With BLYP, we obtain for Ba3Zn3AsP2H3 (No. 146) a m_e* of 0.14 m0. Calculations on BaSi4O9 (No. 5) with GW (G₀W₀@PBEsol) yield a theoretical minimum direct band gap of 6.714 eV. Calculations on ordered Mg0.5Zn0.5S0.5Se0.5 (No. 115) ((001) plane strained biaxially by +3%) with r2SCAN+D4 yield a lowest q = 0 optical phonon frequency ν_opt (minus sign if imaginary) of 60.48 cm⁻¹, an average ε_∞ of 4.918, a mean long-wavelength refractive index of 2.218 and an optical anisotropy Δn (n_e − n_o) of -0.062. Calculations on B2NP (No. 31) (ε_[010] = -2.25%, uniaxial) with PBEsol yield a strain energy of 8.022 meV/atom and a stress along the uniaxial loading direction (positive for tension) of -13.28 GPa. Calculations on CaLaIrCu (P3m1) with HSE06 yield an atomic volume of 25 A^3/atom. Calculations on ordered Ti0.5Zr0.5MoSi (No. 107) with N12 yield a theoretical electronic band gap of 0.0 eV. With vdW-DF-cx, we obtain for Y2MnRe3Al4C2 (Fmmm) (remark: doubtful: it includes the strain energy of another functional's geometry) a heat of formation of -0.3 eV/atom. With GFN1-xTB (tight binding), we obtain for ordered In0.2Ga0.4Al0.4As (No. 119) (ε_[110] = -1.5%, uniaxial) an atomic volume of 23 A^3/atom. Calculations on Ag5Al (P4/mmm) with vdW-DF-C09 yield a DOS within ~0.2 eV of E_F of 0.279 states/eV per atom. Calculations on Sc2SeS2 (No. 43) with r²SCAN yield a compression modulus of 58 GPa. With GW (G₀W₀@HSE06), we obtain for Mg2ZnS3 (No. 164) (at the lattice parameters of Mg2ZnSe3) a theoretical electronic band gap of 2.9 eV. With PBEsol, we obtain for Hf2RhAu3 (P4mm) a lowest q = 0 optical phonon frequency ν_opt (minus sign if imaginary) of 71.12 cm⁻¹. Calculations on CuPO4 (No. 82) with PBEsol yield a heat of formation of -1.4 eV/atom. With HSE06, we obtain for SrNbO3 (No. 140) a DOS within ~0.2 eV of E_F of 0.231 states/eV per atom. Calculations on InRhTe2 (No. 166) with PBEsol yield a heat of formation of -0.2 eV/atom. Calculations on Sr3AlPO3 (No. 194) with r2SCAN+D4 yield a lowest q = 0 optical phonon frequency ν_opt (minus sign if imaginary) of -135.8 cm⁻¹, an average ε_∞ of 4.951 and a mean long-wavelength refractive index of 2.225. With OFR2, we obtain for CaRh2GaSi (No. 107) a heat of formation of -0.9 eV/atom. Calculations on Nb2TaTiSi2 (No. 71) with r2SCAN+SOC (remark: doubtful: the cell and its end members may not have kept one structure) yield a mixing energy relative to NbTiSi and NbTaSi in the I4/mmm structure of -8.922 meV/atom. Calculations on Sr2K2NiO2Se2 (No. 139) with PBEsol+DMFT yield a largest paramagnetic-state d-shell local moment at long times of 1.861 μ_B and a largest instantaneous d-electron local moment of 1.900 μ_B. Calculations on HfSiGe2O8 (No. 65) with PET-OMAD-S (machine-learned potential) (remark: without LO-TO splitting) yield a maximum zone-center phonon frequency (no LO-TO splitting) of 845 cm⁻¹. With PBEsol, we obtain for Ta3Sn2PbSe6 (No. 189) a heat of formation of -0.7 eV/atom. Calculations on palladium(II) selenite (No. 11) ((001) plane strained biaxially by -1.6%) with HSE06 yield a theoretical electronic band gap of 2.7 eV. In experiments on PdSeO3 (P21/m), the optical gap is 2.71 eV (nanostructure, 2 layers, UV-vis absorption). With HSE06, we obtain for ordered Sr0.5Ca0.5F (No. 166) a theoretical electronic band gap of 0.0 eV. Calculations on Cd2Fe3Si (No. 166) with PBEsol yield a DOS within ~0.2 eV of E_F of 0.740 states/eV per atom, a spin polarization P close to the Fermi level of -50.82 % and a largest atomic spin magnetic moment of 2.011 μ_B.